Calculated properties

EAM (force field) predicts that B2 MgAg [#221] (uniaxially strained by +3% along [110]) has a minimum optical phonon frequency ω_min at the Γ point (imaginary modes negative) of 216.0 cm^-1.

r2SCAN gives CrMnSi₂ [#31] (using the TiMnSi₂ cell parameters) a net magnetic moment μ of 1.06 μB per atom.

EAM (force field) gives WMo₂ [#164] (uniaxially strained by -2.4% along [0001]) a minimum optical phonon frequency ω_min at the Γ point (imaginary modes negative) of 154.6 cm^-1.

r2SCAN gives W6AlSiC4 [P-6m2] (-1% uniaxial strain along [1-100]) a DOS within ~0.4 eV of EF of 0.593 states/eV per atom.

PBEsol gives CdZnSi₂O₆ [#146] an a of 4.835 Å, a c of 14.51 Å, a volumetric mass density of 5.596 g cm⁻³, an average nearest-neighbor distance ⟨dNN⟩ of 1.840 Å, a shortest center-to-vertex distance in the Cd coordination polyhedron of 2.154 Å and a maximum first-shell bond length around cadmium of 2.420 Å.

Measurements on CuBr (F-43m) find a band gap of 3.0 eV (approximate). HSE06 gives CuBr-IV [P4/nmm] a calculated minimum direct band gap of 2.441 eV.

As measured, unstrained CrSi2 (C40, P6222) has an electron mass of 20.2 m_e (density-of-states). rSCAN gives C40 CrSi₂ (+2.4% axial strain along [0001] at fixed cross-section) a me* of 0.90 mₑ.

As measured, unstrained NbN (P-6m2) has a volume of 10.44 Å³/atom (diffraction). LDA gives WC-type NbN (+1.5% isotropic strain within the (0001) plane) a cell volume per atom of 10.8 Å^3/atom.

PBEsol predicts that NbVTi2Si4 [Pmmm] has a cell volume per atom of 14.1 Å^3/atom.

PBEsol gives CrN [#187] a minimum optical phonon frequency ω_min at the Γ point (imaginary modes negative) of 597.2 cm^-1.

SevenNet-l3i5 (machine-learned potential) gives ZnGeAs₂ [#115] a relative energy vs. the I4̄2d polymorph of 10.11 meV atom⁻¹.

PET-OMat-S (machine-learned potential) predicts that MgCuP [P-62m] has a B0 of 95 GPa.

PBE predicts that PtCoAl2 [P4/mmm] has a DOS within ~0.2 eV of EF of 0.332 states/eV per atom, an average electron speed at the Fermi level of 6.674 10⁵ m/s, a spin polarization near the Fermi level of 22.70 % and a largest local spin magnetic moment μ_spin of 0.781 Bohr magnetons.

PBE gives ordered MgSe₀.₂₅Te₀.₇₅ [#156] (-0.5% isotropic strain within the (0001) plane) a minimum optical phonon frequency ω_min at the Γ point (imaginary modes negative) of 31.15 cm^-1, an average ε∞ of 5.337 and a static refractive index n(0) averaged over directions of 2.310.

WC gives B₄N₃P [#8] a me* of 0.43 mₑ.

PBE gives TlScTe₂ [#123] an average electron speed at the Fermi level of 3.757 10⁵ m/s, an elastic constant C11 of 46.53 GPa, an elastic constant C12 of 56.70 GPa, an elastic constant C13 of 25.63 GPa, an elastic constant C33 of 84.93 GPa and an elastic constant C44 of -4.62 GPa.

PBE gives WSiC2 [P63mc] (-3% biaxial strain in the (0001) plane, other dimensions held) a minimum optical phonon frequency ω_min at the Γ point (imaginary modes negative) of 56.25 cm^-1.

PBE gives HfSnO₄ [#166] a calculated minimum direct band gap of 2.494 eV.

PBEsol predicts that tetragonal PbTiO3 [P4mm] (-1.5% uniaxial strain along [001]) has a hole effective mass (harmonic mean over directions) of 0.473 mₑ, a strain energy Es of 0.165 meV atom⁻¹ and a longitudinal stress in uniaxial tension (+) or compression (−) of -0.238 GPa.

PBE0@PBE gives Li₁₂Au₄SO₁₁ [#38] (uniaxially strained by -0.75% along [010]) a calculated minimum direct band gap of 3.776 eV.

PBEsol gives MgGaAlSe₄ [#82] (at 4 GPa) (remark: without LO-TO splitting) a maximum zone-center phonon frequency (no LO-TO splitting) of 395 cm^-1.

Experimentally, CaTiO3 (Pnma) has a band gap of 3.6 eV (approximate). HSE06 gives CaTiO₃ [#160] a calculated band gap of 3.88 eV.

PBE predicts that ZnMn₂Se₄ [#227] (+1.2% isotropic strain within the (001) plane) has a DOS within ~0.4 eV of EF of 0.437 states/eV per atom, a spin polarization near the Fermi level of 62.69 %, a largest local spin magnetic moment μ_spin of 3.775 Bohr magnetons, a strain energy Es of 0.838 meV atom⁻¹ and an average of the two in-plane principal stresses (tension taken as positive) of 0.575 GPa.

LDA gives an isolated sheet of TaNbSe₂S₂I₄ (in-plane uniaxial ε = +1.5%, ⊥ shortest lattice translation) a calculated minimum direct band gap of 1.399 eV.